First-principles data

| compound | symmetry | system | theory | remark | V/N [A^3/atom] | experiment |
|---|---|---|---|---|---|---|
| kyanite (Al₂O₅Si) | - | +1.5% strain applied along the [010] axis | HSE06 | - | 9.3 | unstrained Al2O5Si (P-1): volume 9.17 Å³/atom (298 K, diffraction) |
| Sr2CoN2O8 | C2/m | - | MACE-MPA-0 (machine-learned potential) | - | 13.7 | - |
| TaCu | Pm-3m | - | MS2 | - | 14.6 | - |
| trigonal ordered Cd₀.₁₂₅Mg₀.₈₇₅O | #156 | - | PBEsol | - | 12.4 | - |
| monoclinic Br₂CrI | #5 | FM ordering | rVV10 | - | 29.9 | - |
| hexagonal scandium triiodide | #176 | - | HSE06 | doubtful: it relaxed to a cell whose proportions differ from the given one's by over 8% | 50.9 | - |
| trigonal AgCo₄Ni₃ | #156 | - | EAM (force field) | - | 12.0 | - |
| SrCaSn2O6 | P4/mmm | - | PBEsol | - | 13.2 | - |
| orthorhombic ordered Mg₀.₅Zn₀.₅Se | #31 | - | PET-MAD-S 1.6 (machine-learned potential) | - | 24.5 | - |
| monoclinic Ag₃NbPdPt | #6 | Pm-ordered | SevenNet-0 (machine-learned potential) | - | 16.8 | - |
| MnP-type palladium monosilicide | - | at 1.5 GPa | PET-OMat-S (machine-learned potential) | - | 14.9 | PdSi (Pnma) at ambient pressure: volume 14.51 Å³/atom (diffraction) |
| monoclinic C₆H₄BCl₃N₂Se | #12 | at 3 GPa | HSE06+D3(BJ) | - | 12.2 | C6H4BCl3N2Se (C2/m) at ambient pressure: volume 14.43 Å³/atom (296 K, diffraction) |